Simulation summary

With DFT (PBEsol), we obtain for CeCu2BiO2Se2 (space group P4mm) an average volume per atom of 16.8 A^3/atom. Calculations on Al4N2PAs (space group R3m) (+3.6% biaxial strain in the (11-20) plane) with DFT (r2SCAN) yield an average volume per atom of 16.2 A^3/atom. With DFT (r2SCAN), we obtain for cubic Re3Pt (space group #221) an average volume per atom of 14.7 A^3/atom. Calculations on Mg4Au3Ga (space group R-3m) with DFT (PBEsol) yield an average volume per atom of 17.5 A^3/atom. Calculations on triclinic FeRh2Te4 (space group #2) with HISS yield an average volume per atom of 22.5 A^3/atom. With PET-MAD-S 1.6 (machine-learned potential), we obtain for Ti6Sn2As (space group P-62m) an average volume per atom of 17.9 A^3/atom. Calculations on monoclinic Gd2AgPtAl8Ge4 (space group #12) with DFT (PBEsol) yield an average volume per atom of 19.5 A^3/atom. Calculations on cubic Sc2Hg3Sb4 (space group #215) (under uniaxial strain of +2.4% in the [110] direction) with DFT (r2SCAN) yield an average volume per atom of 32.1 A^3/atom. With DFT (PBEsol), we obtain for rhombohedral Ga6O (space group #166) an average volume per atom of 20.4 A^3/atom. Calculations on rhombohedral V4TiC5 (space group #166) (P = 3 GPa) with hybrid DFT (HSE06) yield an average volume per atom of 8.8 A^3/atom. Calculations on BeZnSeTe (space group Pmm2) (-1% biaxial strain in the (010) plane) with DFT (PBEsol) yield an average volume per atom of 21.8 A^3/atom. With DFT (r2SCAN), we obtain for monoclinic Zr2Ti2CrN5 (space group #8) (++− spin pattern) an average volume per atom of 10.4 A^3/atom. Calculations on beta-Li3TaO4 (under uniaxial strain of -1% in the [001] direction) with DFT (PBEsol) yield an average volume per atom of 9.2 A^3/atom. In the lab, unstrained Li3TaO4 (C2/c) shows a volume of 9.43 Å³/atom (293 K, diffraction). Calculations on monoclinic Mg2SO4 (space group #13) with rev-vdW-DF2 yield an average volume per atom of 15.4 A^3/atom. With DFT (LDA), we obtain for PuRu3C (space group Pm-3m) an average volume per atom of 13.6 A^3/atom. With hybrid DFT (HSE06), we obtain for In3Na2TiO6 (space group C2/m) an average volume per atom of 15.1 A^3/atom.